Computed values

Formula	Space group	System	Theory	Remark	Theoretical smallest direct gap [eV]	expt.
tetragonal TaNbCo₂Si₂	P4̄m2	under biaxial strain of +0.75% in the (001) plane	LDA	-	1.190	-
tetragonal plumbous bromide	P4₂/mnm	-	HSE	-	3.526	PbBr2 (Pnma): band gap 4.23 eV (from exciton spectrum)
Au2HgSiS2Se2	Fmm2	-	r²SCAN	doubtful: the gap is so narrow that the bands may be crossed or inverted	0.044	-
orthorhombic MgCd₂Zn₂Te₅	Imm2	-	HISS	-	2.341	-
monoclinic Cd₃In₃P₃Se₂S	Cm	-	HSE	-	1.423	-
Bi2O2Se	I4/mmm	-	HSE	-	2.124	-
monoclinic scandium orthoarsenate	P2/c	-	HSE	-	5.042	-
delafossite YCuO₂	R3̄m	[112̄0]–[11̄00] shear strain: +4.5%	r²SCAN	-	2.969	-
orthorhombic B₄P₃Sb	Amm2	-	r2SCAN+D3(BJ)-ATM	-	0.715	-
tetragonal SrMg₂P₂	I4/mmm	-	SOGGA11	-	1.513	-
monoclinic wolframite scandium orthoniobate	-	-	ωB97X	-	10.30	band gap 4.8 eV (monoclinic wolframite-type, powder, UV-vis diffuse reflectance)
rhombohedral Na₇BiO₆	R3	-	GGA-PBEsol	-	1.382	-